First-principles data

According to DFT-HSE06, B12 H10 Mg1 (Imma) has a theoretical least direct gap of 5.35 eV.
According to DFT-r2SCAN, Be1 O1 (Fdd2) has a theoretical least direct gap of 6.13 eV. Experiment gives Be1 O1 (wurtzite, P63mc) a band gap of 10.6 eV.
At the DFT-HSE06 level, Be3 Mg1 O4 (Pca2₁) shows a theoretical least direct gap of 6.77 eV, a density of 3.11 g/cm³ and an energy above competing phases of 51 meV/atom.
At the DFT-HSE06 level, LiInTe2 (R-3m) shows a theoretical least direct gap of 0.55 eV. When LiInTe2 (chalcopyrite, I-42d) is measured, the band gap is 1.46 eV.
According to HSE06+D3, NiAs-type VTe (P63/mmc) has a theoretical least direct gap of 0.94 eV, a theoretical band gap with spin-orbit coupling of 0.82 eV, a density of 6.87 g/cm³ and an energy above competing phases of -165 meV/atom.
At the DFT-HSE06 level, NaSrOsSiO6 (F-43m) shows a theoretical least direct gap of 2.19 eV, a density of 6.79 g/cm³ and an energy above competing phases of 177 meV/atom.
At the DFT-HSE06 level, Bi1 Fe1 Mo1 O7 Y1 (Cc) shows a theoretical least direct gap of 1.44 eV.
According to DFT-HSE06, ordered Mg₀.₅Hg₀.₅Se₀.₅S₀.₅ (R3m) has a theoretical least direct gap of 1.24 eV.
According to DFT-r2SCAN, Ba2 O3 (P4/nmm) has a theoretical least direct gap of 2.13 eV.
At the DFT-HSE06 level, As4 Si1 Te7 (P3̄m1) shows a theoretical least direct gap of 0.37 eV.
According to r2SCAN+U, Cu3 Lu5 O12 (I2₁3) has a theoretical least direct gap of 1.08 eV.
According to DFT-r2SCAN, B7 H36 P7 Si6 (R3m) has a theoretical least direct gap of 4.59 eV.